DFT results

We ran r²SCAN+rVV10 on Tl2InBr3 in Cmcm and found that its magnetic moment is 0.0 μB per atom.
When K2SiN2 in Ibam is calculated with r²SCAN+rVV10, the mean atomic volume is 16 Å^3/atom.
When MoNaF6 in Fm-3m is calculated with r2SCAN meta-GGA, the calculated density is 2.69 g/cm^3, the decomposition energy (negative if stable) is -35 meV/atom and the cohesive energy (E_coh) is 4.34 eV/atom.
When AuTlS in Pmma is calculated with r²SCAN+rVV10, the mean atomic volume is 26 Å^3/atom.
When C7H5N3S2 in P1 is calculated with PBE+D3, the mean atomic volume is 14 Å^3/atom.
When CoF3 in C2/c is calculated with r²SCAN+U fit to orders, the Curie-Weiss temperature from energy mapping is -565 K and the MFA antiferromagnetic transition temperature T_N by energy-mapping analysis is 523 K.
When sodium beryllate in Ibam is calculated with DFT (PBE), the magnetic moment is 0.0 μB per atom.
When magnesium thioaluminate in I-4 is calculated with evGW0 from PBE, the Eg^dir (evGW₀) is 5.41 eV. In experiments on MgAl2S4 (Pnma), the optical gap is 4.33 eV (at 13 K, by optical absorption, on a single crystal).
We ran r2SCAN meta-GGA on Cd2Co6Th3Y8 in Cm and found that its largest local moment is 1.30 μ_B, its Js is 0.02 T, its Fermi-level spin polarization magnitude is 1 % and its energetic preference for ferromagnetism over the lowest-lying alternative ordering is -22 meV per magnetic atom.
When Cr2UB6 in Immm is calculated with r2SCAN meta-GGA, the magnetic moment is 0.0 μB per atom.
When GaLi7Si2 in Amm2 is calculated with r2SCAN meta-GGA, the formation energy is -0.3 eV/atom.
When vanadium(III) oxide hydroxide in P212121 is calculated with r²SCAN+rVV10, the shear modulus is 94 GPa and the Young's modulus E is 237 GPa.